Computed values

r²SCAN+rVV10 run on SnPbCl2I2 in P-1 finished: direction-averaged hole mass mh (harmonic mean) = 1.680 m_e, max. Γ phonon freq. (computed cell) = 217.2 cm-1, E_mix (ref. PbClI and SnClI, both C2/m) = 0.373 meV per atom
r2SCAN meta-GGA run on Cu5ZnSe in P4/mmm, on the lattice of Ni5ZnSe finished: density of states within about 0.2 eV of the Fermi energy = 0.252 states/eV per atom
r2SCAN meta-GGA run on LiZnH3 in R-3c finished: average electronic part of the relative permittivity = 4.101, isotropically averaged refractive index n(λ → ∞) = 2.025, birefringence (ne − no) = -0.078
rVV10 run on CdPSeS2 in C2/m (remark: without LO-TO splitting) finished: highest Γ-point phonon frequency = 522 cm-1
HSE06 hybrid DFT run on MgBeGe2Sb4 in I-4 finished: computed bandgap energy = 0.6 eV
MEAM (force field) run on cubic NbC, +0.75% uniaxial strain along [111] (remark: without LO-TO splitting) finished: highest Γ-point phonon frequency = 532 cm-1; vs experimental value: unstrained NbC (Fm-3m): zone-centre TO phonon 17 THz (zone-centre optical mode, TO and LO not distinguished)
r2SCAN meta-GGA run on ordered CuIn0.5Ga0.5Se1.5S0.5 in Cm (remark: doubtful: the gap is so narrow that the bands may be inverted) finished: direction-averaged hole mass mh (harmonic mean) = 0.172 m_e
WC run on HfS in I41md, -3% biaxial strain in the (001) plane finished: computed bandgap energy = 0.0 eV
DFT (PBEsol) run on ordered ZnS0.5Se0.5 in I-42d, +1% biaxial strain in the (110) plane (remark: without LO-TO splitting) finished: highest Γ-point phonon frequency = 308 cm-1
DFT (PBEsol) run on K2SrCdBiSb in I212121 finished: lowest zone-center optical phonon frequency (negative if imaginary) = 43.98 cm-1
PET-MAD-S 1.6 (machine-learned potential) run on ScZr2N3 in P-3m1 finished: lowest zone-center optical phonon frequency (negative if imaginary) = 148.8 cm-1
r2SCAN meta-GGA run on Mg2SiO4 in Fd-3m, -1.2% biaxial strain in the (001) plane finished: V/N = 9 Å3/atom; vs experimental value: unstrained Mg2SiO4 (Fd-3m): volume 9.36 Å³/atom (diffraction)
HSE06 hybrid DFT run on Ba2CrNbS6 in Fm-3m (remark: not the ground state) finished: net magnetization = 0.3 μ_B/atom
GAM run on CuHg2GaTe4 in I-4 finished: formation energy per atom = -0.1 eV atom⁻¹
DFT (PBEsol) run on In3AlAs3Sb in Pmm2, at 1 GPa (remark: without LO-TO splitting) finished: highest Γ-point phonon frequency = 338 cm-1
DFT (PBEsol) run on V2AgPd5 in I4/mmm (remark: not the ground state) finished: formation energy per atom = -0.1 eV atom⁻¹
HSE06 hybrid DFT run on Sc2BAlN4 in P3m1 finished: computed bandgap energy = 3.7 eV
HSE06+D3(BJ) run on BiSb3S4Br4 in P1 finished: computed bandgap energy = 2.1 eV
r2SCAN meta-GGA run on Mg2YRu2 in I4/mmm finished: formation energy per atom = 0.0 eV atom⁻¹
vdW-DF2 run on MgLiVO4 in Cmcm, at 10 GPa finished: lowest zone-center optical phonon frequency (negative if imaginary) = 107.2 cm-1
DFT (PBEsol) run on VWIrNi in Pmmm (remark: without LO-TO splitting) finished: highest Γ-point phonon frequency = 279 cm-1
DFT (PBEsol) run on ordered Zr0.5Ti0.5VO4 in P1 finished: net magnetization = 0.2 μ_B/atom
vdW-DF2 run on anti-CdI2-type Ti2O in P-3m1 finished: density of states within about 0.2 eV of the Fermi energy = 0.378 states/eV per atom, mean carrier speed at the Fermi energy = 3.491 10⁵ m/s
DFT (PBEsol) run on Zr2PtPdSi2 in P-6m2 finished: in-plane ρλ product = 22.08 10⁻¹⁶ Ω m², ρλ along the c-axis = 14.90 10⁻¹⁶ Ω m², Poisson's ratio νH in the Hill approximation = 0.346, longitudinal acoustic velocity (polycrystalline average) = 4.883 km/s, transverse sound velocity vt of the polycrystalline aggregate = 2.370 km/s, θD from the mean sound velocity = 310.6 K
DFT-LDA run on MgGeN2 in P3m1 (remark: doubtful) finished: direction-averaged hole mass mh (harmonic mean) = 0.522 m_e
DFT (PBEsol) run on NaAgPtF6 in P312 (remark: doubtful: two programs disagree under PBEsol) finished: computed minimum direct band gap = 1.947 eV
MS-PBEl run on ordered Sn0.25Ge0.5Si0.25O2 in C2/m finished: computed bandgap energy = 2.4 eV
r2SCAN meta-GGA run on Ga4AlN4As in I-4m2 finished: V/N = 13 Å3/atom
r2SCAN meta-GGA run on MgIrCuAl in F-43m finished: lowest zone-center optical phonon frequency (negative if imaginary) = 128.7 cm-1, λ = 0.258, electronic MFP λe (T = 300 K) = 18.08 nm
rVV10 run on CrSBr in Pmmn finished: lowest zone-center optical phonon frequency (negative if imaginary) = 70.86 cm-1
r²SCAN+D3(BJ) run on V3S3SeTe2 in Cm finished: net magnetization = 0.3 μ_B/atom
PBEsol+DMFT run on CoCuSn2 in P-3m1 finished: highest long-lived on-site d-electron moment in the paramagnetic (PM) phase = 0.191 μ_B, maximum instantaneous local moment of a d shell = 1.365 μ_B, m*/m_band = 1.284